{"compound": "CrRhNi2 intermetallic", "space_group": "F222", "method": "r2SCAN", "remark": "doubtful", "maximum first-shell bond length around chromium [Å]": 2.571}
{"compound": "MnGa2Se4", "space_group": "I-4", "system": "+1% uniaxial strain along [001]", "measured": "unstrained MnGa2Se4 (I-4): volume = 24.76 Å³/atom (diffraction)", "method": "MACE-MPA-0 (machine-learned potential)", "mean atomic volume [A^3/atom]": 25.8}
{"compound": "Pt2AgAuGa4 intermetallic", "space_group": "Pm", "system": "+1% biaxial strain in the (010) plane", "method": "optB88-vdW", "mean density of states in a window of roughly ±0.2 eV centred on EF [states/eV per atom]": 0.258}
{"compound": "PdCo2Sn4 intermetallic", "space_group": "R-3m", "method": "PBEsol", "formation energy [eV/atom]": -0.22}
{"compound": "Rb2SrSn2S4 (rubidium strontium tin sulfide)", "space_group": "C2/m", "system": "+1% biaxial strain in the (001) plane", "method": "TM", "computed Eg^dir [eV]": 1.049}
{"compound": "AsO8VY2", "space_group": "I-4", "method": "HSE06", "computed Eg^dir [eV]": 4.641, "median energy of optical excitations [eV]": 9.973}
{"compound": "Cs8SeSTe2", "space_group": "P2/m", "system": "on the lattice of Rb8SeSTe2", "method": "HSE06", "mean nearest-neighbour (NN) spacing [Å]": 3.469, "first-shell ⟨d⟩ at the Cs site [Å]": 3.848}
{"compound": "C6H14N4O4S2", "space_group": "P-1", "measured": "a = 6.03, b = 7.511, c = 8.414 Å (single crystal, 100 K, single-crystal X-ray diffraction, on the paper's own axes)", "method": "r2SCAN+D3(BJ)", "cell parameter a [Å]": 5.988, "b-axis length [Å]": 7.355, "c lattice constant [Å]": 8.391, "calculated density [g/cm^3]": 1.493, "mean nearest-neighbour (NN) spacing [Å]": 1.147}
{"compound": "Au2InSb2 (gold indium antimonide)", "space_group": "P6_3/mmc", "method": "rSCAN", "remark": "doubtful: it includes the strain energy of another functional's geometry", "formation energy [eV/atom]": -0.03}
{"compound": "Pb3CdSe4", "space_group": "P4/mmm", "system": "+1% biaxial strain in the (100) plane", "method": "r2SCAN", "c lattice constant [Å]": 12.21, "calculated density [g/cm^3]": 7.671, "mean nearest-neighbour (NN) spacing [Å]": 2.934, "distance from cadmium to the closest atom in its first coordination shell [Å]": 2.841, "maximum first-shell bond length around cadmium [Å]": 3.051, "strain along the (100) plane normal [%]": -0.747}
{"compound": "PbGa2Te4 (lead gallium telluride)", "space_group": "Cccm", "method": "PBEsol", "formation energy [eV/atom]": -0.30}
{"compound": "LiAg2InCl6 (lithium silver indium chloride)", "space_group": "R3", "method": "HSE06", "computed VBM–CBM gap [eV]": 3.64}
{"compound": "CuAsS", "space_group": "Pbcn", "method": "PET-OMat-S (machine-learned potential)", "bulk modulus [GPa]": 67}
{"compound": "Ag4Au5Zn intermetallic", "space_group": "P2/m", "system": "+0.5% uniaxial strain along [100]", "method": "HSE06", "computed VBM–CBM gap [eV]": 0.00}
{"compound": "Ge8Si3Sn", "space_group": "P3m1", "method": "GFN1-xTB (tight binding)", "mean atomic volume [A^3/atom]": 24.4}
{"compound": "FeNi7B4 (iron nickel boride)", "space_group": "Cmm2", "method": "PET-OMat-S (machine-learned potential)", "Voigt–Reuss–Hill shear modulus [GPa]": 95.21, "VRH Young's modulus [GPa]": 253.3, "Poisson's ratio (Voigt–Reuss–Hill average)": 0.330, "isotropic aggregate VP [km/s]": 6.832, "S-wave velocity of the polycrystalline material [km/s]": 3.439, "Debye temperature from elastic constants [K]": 556.8}